PBEsol run on CdPb3Sn2S6 (Pm), at 1.5 GPa finished: lowest optical phonon at the zone centre (negative if imaginary) = 24.32 cm⁻¹
HISS run on LaTiPt2Ga (I-4m2) finished: lowest optical phonon at the zone centre (negative if imaginary) = 89.89 cm⁻¹
LDA run on MoAs (P4/nmm), at the lattice parameters of MoSi finished: lowest optical phonon at the zone centre (negative if imaginary) = 173.2 cm⁻¹
r2SCAN run on tetragonal rutile SnO2, ε_biax = +2.4% in the (110) plane finished: lowest optical phonon at the zone centre (negative if imaginary) = 140.9 cm⁻¹, mean lattice thermal conductivity at 300 K = 32.74 W/(m K), lattice thermal conductivity across the c axis at 300 K = 28.74 W/(m K), lattice thermal conductivity along the c axis at 300 K = 40.73 W/(m K), mean lattice thermal conductivity at 300 K with a single isotope of each element = 34.13 W/(m K) [experiment: unstrained SnO2 (P42/mnm): thermal conductivity 0.311 W/(cm K) (ceramic, 315 K, 98 wt% SnO2, bulk density 6.5 g/cm3), thermal conductivity 98 W/(m K) (along c, 300 K); unstrained SnO2 (rutile, P42/mnm): thermal conductivity 55 W/(m K) (in the basal plane)]
r2SCAN run on Na3LiSr2O4 (Cm), +2% (100) biaxial strain, out-of-plane dimension fixed finished: lowest optical phonon at the zone centre (negative if imaginary) = 90.43 cm⁻¹, mean electronic relative permittivity = 3.119, long-wavelength refractive index (mean over directions) = 1.766
PBEsol run on MnFe2CuN (P4/mmm) finished: lowest optical phonon at the zone centre (negative if imaginary) = 126.0 cm⁻¹
MACE-MPA-0 (machine-learned potential) run on TaNi6Cd (P4/mmm), on the lattice of TaNi6In finished: lowest optical phonon at the zone centre (negative if imaginary) = 102.8 cm⁻¹
HSE06 run on CaAg3Ga2 (Cmmm) finished: lowest optical phonon at the zone centre (negative if imaginary) = 50.01 cm⁻¹
r²SCAN+D3(BJ)-ATM run on Al2SnSe (I-42d) finished: lowest optical phonon at the zone centre (negative if imaginary) = 70.13 cm⁻¹, mean electronic relative permittivity = 11.07, long-wavelength refractive index (mean over directions) = 3.328
PET-OMat-S (machine-learned potential) run on Hg3MoN4 (Pmn21) finished: lowest optical phonon at the zone centre (negative if imaginary) = 23.03 cm⁻¹
PBEsol run on Rb2CuBi (Cmcm) finished: lowest optical phonon at the zone centre (negative if imaginary) = 11.77 cm⁻¹
PBEsol run on VRuFe4 (F-43m), at the lattice parameters of TaRuFe4 (remark: doubtful) finished: lowest optical phonon at the zone centre (negative if imaginary) = 115.5 cm⁻¹